Measurements on Y2O3 (Ia-3) at ambient pressure find a highest zone-centre phonon of 592 cm⁻¹ (powder, Raman). Calculations on Y2O3 (Pbcn) (at 10 GPa) with GGA-PBEsol (remark: without LO-TO splitting) yield a highest Γ-point phonon frequency of 608 cm⁻¹.